DFT results

crystal; symmetry; case; method; remark; mean atomic volume [Å^3/atom]; measured
rhombohedral Si3Sn; R3m, #160; -; SevenNet-0 (machine-learned potential); -; 23.4; -
rhombohedral Au4CdGeLa2; R-3m, #166; (10-10) plane strained biaxially by +1.6%; PET-OMat-S (machine-learned potential); -; 23.8; -
PbZn2N2; P2/m; -; DFT (r2SCAN); -; 14.9; -
B2 NiAl; Pm-3m; -; MS2; -; 11.7; volume = 11.96 Å³/atom (diffraction)
trigonal MoSeTe3W; P3m1, #156; (0001) plane strained biaxially by -1.5%; rev-vdW-DF2; -; 23.6; -
Pd2Ge; P63/mmc; -; MACE-MPA-0 (machine-learned potential); -; 15.4; -
hexagonal C2InNb; P63mc, #186; -; MACE-MPA-0 (machine-learned potential); -; 15.8; -
trigonal CoFeMn; P3m1, #156; uniaxial strain ∥ [11-20]: +1.6%; DFT (PBEsol); doubtful; 10.2; -
rhombohedral InN5Sc4; R-3m, #166; (0001) plane strained biaxially by +2%; DFT (LDA); -; 11.5; -
Mg2Cd3Te5; R3m; -2% uniaxial strain along [0001]; PET-MAD-S 1.6 (machine-learned potential); -; 34.3; -
tetragonal CHf3N3V; I4mm, #107; -; DFT (PBE); doubtful; 11.3; -
monoclinic MoW; C2/m, #12; uniaxial strain ∥ [010]: +1%; DFT (PBEsol); -; 15.6; -
cubic Co3Ga2La5; I213, #199; -; DFT (PBE); -; 23.3; -
monoclinic zinc metastannate; P2/c, #13; (001) plane strained biaxially by -2%; MACE-MPA-0+D3(BJ) (machine-learned potential); -; 11.1; -
2H-aluminum phosphide; -; -; DFT (PBE); -; 20.9; -
GaAl2Sb3; P-3m1; -; DFT (PBE); -; 24.1; -
trigonal BiLaO6Sc2; P-3m1, #164; -; SevenNet-0 (machine-learned potential); -; 15.1; -
orthorhombic BiCl2CuS; Cmcm, #63; uniaxial strain ∥ [100]: -1%; PBE+D3(BJ); -; 21.2; unstrained BiCl2CuS (Cmcm): volume = 21.81 Å³/atom (diffraction)
rock-salt bismuth monoselenide; -; -; vdW-DF-C09; -; 28.9; volume = 26.87 Å³/atom (diffraction)
hexagonal Al6CuIr; P-6m2, #187; under an applied pressure of 5 GPa; MACE-MPA-0 (machine-learned potential); -; 14.8; -
tetragonal Ga2LaO6Y; P4/mmm, #123; -; SevenNet-l3i5 (machine-learned potential); -; 11.6; -
trigonal SSeSn3Te; P3m1, #156; -; MS2; -; 27.0; -
Ni2GeSi; P21/m; at 2 GPa; RPBE; -; 13.2; -
trigonal Ge2PbSiTe5; P3m1, #156; -; rev-vdW-DF2; -; 28.6; -